Calculated properties

Formula  Space group  System  Functional  Remark  Result  experimental value
CoNiAl₂  P4/mmm, No. 123  applied [100]–[001] shear of +4.5%  GGA-PBE  -  near-Fermi-level density of states (DOS, window half-width ≈ 0.2 eV) 0.460 states/eV per atom; avg. Fermi velocity vF 4.839 10⁵ m/s; degree of spin polarisation around EF 19.35 %; maximum local spin moment 0.524 Bohr magnetons; strain-induced change in total energy 9.495 meV atom⁻¹; shear component of the stress tensor 5.648 GPa  -
MnCoPtNi  Pmmm, No. 47  -  WC  -  near-Fermi-level density of states (DOS, window half-width ≈ 0.2 eV) 1.082 states/eV per atom; degree of spin polarisation around EF 35.96 %; maximum local spin moment 2.844 Bohr magnetons  -
Fe₄Co₃Ni  P4/mmm, No. 123  under uniaxial strain of +1.5% in the [110] direction, other dimensions fixed  GGA-PBE  -  near-Fermi-level density of states (DOS, window half-width ≈ 0.2 eV) 1.000 states/eV per atom; degree of spin polarisation around EF -70.67 %; maximum local spin moment 2.841 Bohr magnetons; strain-induced change in total energy 0.997 meV atom⁻¹; uniaxial stress (tension positive) 3.008 GPa  -
Zn₃As₂  Pn3̄m, No. 224  at p = 1.5 GPa  RPBE  doubtful  near-Fermi-level density of states (DOS, window half-width ≈ 0.2 eV) 0.130 states/eV per atom  -
PtTe  R3̄m, No. 166  -  WC  -  near-Fermi-level density of states (DOS, window half-width ≈ 0.2 eV) 0.461 states/eV per atom; avg. Fermi velocity vF 8.222 10⁵ m/s  -
Sn2GeO3  P-6m2  -  GGA-PBE  -  near-Fermi-level density of states (DOS, window half-width ≈ 0.2 eV) 0.125 states/eV per atom  -
NbMoS3Se  -  sheet, -0.75% uniaxial strain along a shortest lattice vector  GGA-PBEsol  -  near-Fermi-level density of states (DOS, window half-width ≈ 0.2 eV) 0.476 states/eV per atom  -
InBAsSb  Pmm2  +1% biaxial strain in the (001) plane  PBE+D3  -  near-Fermi-level density of states (DOS, window half-width ≈ 0.2 eV) 0.383 states/eV per atom; avg. Fermi velocity vF 6.895 10⁵ m/s  -
NbWAl₆  P4/mmm, No. 123  at p = 16 GPa  WC  -  near-Fermi-level density of states (DOS, window half-width ≈ 0.2 eV) 0.412 states/eV per atom  -
Ba4BiSb  I4mm  -  GGA-PBE  -  near-Fermi-level density of states (DOS, window half-width ≈ 0.2 eV) 0.628 states/eV per atom  -
bcc Fe  Im-3m  -  WC  -  near-Fermi-level density of states (DOS, window half-width ≈ 0.2 eV) 0.944 states/eV per atom; avg. Fermi velocity vF 4.191 10⁵ m/s; degree of spin polarisation around EF 45.08 %; maximum local spin moment 2.158 Bohr magnetons  ordered moment 2.2 μB (for Fe, neutron scattering)
YVO₃  Imma, No. 74  under uniaxial strain of +2% in the [010] direction, other dimensions fixed  GGA-PBE  -  near-Fermi-level density of states (DOS, window half-width ≈ 0.2 eV) 0.530 states/eV per atom; degree of spin polarisation around EF 99.99 %; maximum local spin moment 1.783 Bohr magnetons  YVO3 (Pnma): ordered moment 1.72 μB (for V, at 10 K, by neutron diffraction, on a single crystal)
AgAlTe₂  P4/mmm, No. 123  at p = 1 GPa  optB86b-vdW  -  near-Fermi-level density of states (DOS, window half-width ≈ 0.2 eV) 0.420 states/eV per atom; avg. Fermi velocity vF 8.168 10⁵ m/s  -
TiCoNi₂Al₂  P3m1, No. 156  (0001) plane strained biaxially by +1%  WC  -  near-Fermi-level density of states (DOS, window half-width ≈ 0.2 eV) 0.796 states/eV per atom; strain-induced change in total energy 2.727 meV atom⁻¹; mean in-plane normal stress in the tension-positive convention 3.770 GPa  -
GeC  P6₃/mmc, No. 194  initially NiAs-type  LDA  -  near-Fermi-level density of states (DOS, window half-width ≈ 0.2 eV) 0.259 states/eV per atom; avg. Fermi velocity vF 6.680 10⁵ m/s  -
RuFe₂Pt  P4/mmm, No. 123  -  RPBE  not the ground state  near-Fermi-level density of states (DOS, window half-width ≈ 0.2 eV) 1.545 states/eV per atom; degree of spin polarisation around EF -25.03 %; maximum local spin moment 2.963 Bohr magnetons  -
TaVS5  Pm  -  GGA-PBEsol  -  near-Fermi-level density of states (DOS, window half-width ≈ 0.2 eV) 0.490 states/eV per atom  -
L12 PtAu₃  -  -  RPBE  doubtful: the k-mesh, or the interpolation on it, may be too coarse  near-Fermi-level density of states (DOS, window half-width ≈ 0.2 eV) 0.473 states/eV per atom; avg. Fermi velocity vF 6.787 10⁵ m/s  -
ordered Sn₀.₂₅Ge₀.₇₅  P3m1, No. 156  -  LDA  -  near-Fermi-level density of states (DOS, window half-width ≈ 0.2 eV) 0.063 states/eV per atom  -
Hf₂ZrTi₂N₅  Imm2, No. 44  (100) plane strained biaxially by -1.6%  r²SCAN  -  near-Fermi-level density of states (DOS, window half-width ≈ 0.2 eV) 0.370 states/eV per atom; strain-induced change in total energy 10.73 meV atom⁻¹; mean in-plane normal stress in the tension-positive convention -9.902 GPa  -
B2 CoGa  Pm3̄m, No. 221  -  GGA-PBEsol  -  near-Fermi-level density of states (DOS, window half-width ≈ 0.2 eV) 0.706 states/eV per atom; avg. Fermi velocity vF 2.657 10⁵ m/s  -
WC-type VN  P6̄m2, No. 187  -  GGA-PBE  doubtful  near-Fermi-level density of states (DOS, window half-width ≈ 0.2 eV) 0.148 states/eV per atom  -
AgCuPdSn  Pmm2, No. 25  with the lattice vectors of AgCuNiSn  GGA-PBEsol  -  near-Fermi-level density of states (DOS, window half-width ≈ 0.2 eV) 0.302 states/eV per atom  -
TiNbRu2  P4/mmm  -  GGA-PBE  -  near-Fermi-level density of states (DOS, window half-width ≈ 0.2 eV) 0.803 states/eV per atom; avg. Fermi velocity vF 3.369 10⁵ m/s; polycrystalline shear modulus in the Voigt-Reuss-Hill approximation 83.31 GPa; Hill Young's modulus EH 222.5 GPa; c11 351.3 GPa; c12 143.7 GPa  -